La3ReO8 in Cmcm, +3.38% shear strain between [010] and [100]
functional: PBE
calculated Eg^dir: 1.945 eV

Ga2S2Te in I41md, +3.6% biaxial strain in the (001) plane, other dimensions held
functional: PBEsol
ΔE vs. the undeformed cell: 12.64 meV per atom
average in-plane stress (σxx + σyy)/2 (tensile > 0): 2.254 GPa

Rh6B2Sn5 in P-62m, +0.8% uniaxial strain along [11-20]
functional: PBE
average DOS within approximately ±0.4 eV of the Fermi level: 0.308 states/eV per atom

SbAl2P3 in P3m1
functional: LDA
formation energy: -0.18 eV atom⁻¹

Mo5NbN6 in C2/m
functional: PET-OMat-S (machine-learned potential)
remark: without LO-TO splitting
highest optical phonon frequency at Γ: 588 cm^-1

rock-salt ZrN in Fm-3m
functional: revPBE
single-crystal elastic constant C44: 119.1 GPa
ν_VRH: 0.246
polycrystalline P-wave velocity: 7.843 km/s
transverse sound velocity vt of the polycrystalline aggregate: 4.550 km/s
Debye temperature from elastic constants: 651.7 K
lab value: C44 138 GPa (rock salt), Poisson's ratio 0.25, Debye temperature 515 K (B1, calorimetric, computed per mole of metal atoms, not per mole of all atoms, low-temperature specific heat)

NbTaK2O6 in Fm-3m
functional: PBEsol
remark: without LO-TO splitting
highest optical phonon frequency at Γ: 900 cm^-1

ilmenite-type TaLiO3 in R-3
functional: LDA
cell volume per atom: 10.7 Å3/atom
lab value: TaLiO3 (R3c): volume 10.56 Å³/atom (diffraction)